* CoMoTaTi [No. 216]: EAM (force field) volume 15.6 Å³ per atom
* Mn3Y3S8 [No. 166]: DFT-LDA (remark: not the ground state) density of states within about 0.4 eV of the Fermi level 0.290 states/eV per atom, spin polarisation near the Fermi level 17.70 %, largest spin moment on one atom 4.072 μB
* gamma-H4NBr [No. 129], 2D sheet, 1L: rev-vdW-DF2 mean electron mass 0.55 electron masses
* Sr5SSe4 [I4/mmm], (100) surface, 6.5 Å film: r2SCAN+SOC surface energy 0.89 J/m²
* PdTeO3 [No. 12]: rVV10 energy of formation -0.85 eV per atom
* In3Rh2, (0001) slab, approx. thickness 11 Å, Cd instead of the outermost In: r2SCAN meta-GGA work function 3.95 eV
* Sc4AsTe3 [No. 65], antimony-for-arsenic substitution, on 1 of 4 sublattice sites: HSE06 hybrid DFT density of states within about 0.4 eV of the Fermi level 0.442 states/eV per atom
* Al3Cu2Ag3 [No. 156], neutral aluminum antisite on the copper site (next to 3 Ag and 9 Cu), calculated in a cell of 32 atoms: r2SCAN meta-GGA mean outward shift of the defect site's first shell of neighbours 0.013 Å, largest shift of a host atom 0.036 Å
* iridium trifluoride (IrF3) [No. 167], (11-20) slab, 9.9 Å thick film: r2SCAN meta-GGA electron affinity 6.38 eV
* BaZn2Bi2 [I4/mmm], (100) surface, 10.0 Å film: r2SCAN+D3(BJ)-ATM surface energy 0.48 J/m²
* V6WO12 [R-3], (10-11) surface, 11.2 Å film: r2SCAN+rVV10 net moment 0.63 μB per atom
* Ti3Hf2N4 [No. 164]: r2SCAN meta-GGA density of states within about 0.4 eV of the Fermi level 0.440 states/eV per atom
* SnAu2BaS4 [No. 23], (010) slab, 3.8 Å thick film: HISS calculated band gap 3.27 eV
* delafossite CuScO2 [No. 166], (11-20) slab, 6.4 Å thick film: HSE06 hybrid DFT calculated band gap 3.58 eV [experiment: bulk CuScO2 (3-layer polytype, R-3m): optical gap = 3.88 eV (powder, UV-vis absorption spectra)]
* Ta4Os3Ru [C2]: r2SCAN meta-GGA mean distance from Ru to its 14 nearest neighbours 2.939 Å, mean distance from Os to its 14 nearest neighbours 2.940 Å
* Sn3CdSe4 [No. 123], bismuth-for-tin substitution (site 2 of 2), on 1 of 12 sublattice sites: HSEsol density of states within about 0.4 eV of the Fermi level 0.159 states/eV per atom
* YNa2KBr3Cl3 [No. 1]: r2SCAN meta-GGA (remark: doubtful) mean electron mass 4.43 electron masses
* ZnRh3La2 [No. 166], indium-for-zinc substitution, on 1 of 4 sublattice sites: r2SCAN meta-GGA density of states within about 0.4 eV of the Fermi level 0.454 states/eV per atom
* Zr3Hf2TiGe2P [Amm2]: r2SCAN meta-GGA density 8.473 g/cm³, mean distance to the nearest neighbour 2.693 Å, lattice constant a 3.753 Å, lattice constant b 12.47 Å, lattice constant c 7.160 Å, mean distance from Ti to its 12 nearest neighbours 2.946 Å
* InAgTi [No. 194]: DFT-LDA density of states within about 0.2 eV of the Fermi level 0.983 states/eV per atom
* Al3CuRh4 [No. 47], neutral copper antisite on the rhodium site (next to 4 Al and 4 Cu), calculated in a cell of 32 atoms: r2SCAN meta-GGA mean outward shift of the defect site's first shell of neighbours -0.008 Å, largest shift of a host atom 0.041 Å
* CaBe2Ge2-type Co2ThP2, (100) slab, 6.0 Å thick film: PET-OMat-S (machine-learned potential) surface energy 1.36 J/m²
* chalcopyrite CuBS2, palladium-for-copper substitution, on 1 of 8 sublattice sites: PBEsol+DMFT largest lasting moment of a d shell in the paramagnet 0.084 μB, largest instantaneous moment of a d shell 0.514 μB
* La3SbO3 [No. 2], germanium-for-antimony substitution, on 1 of 4 sublattice sites: r2SCAN meta-GGA (remark: doubtful) calculated widest gap near the Fermi level 0.479 eV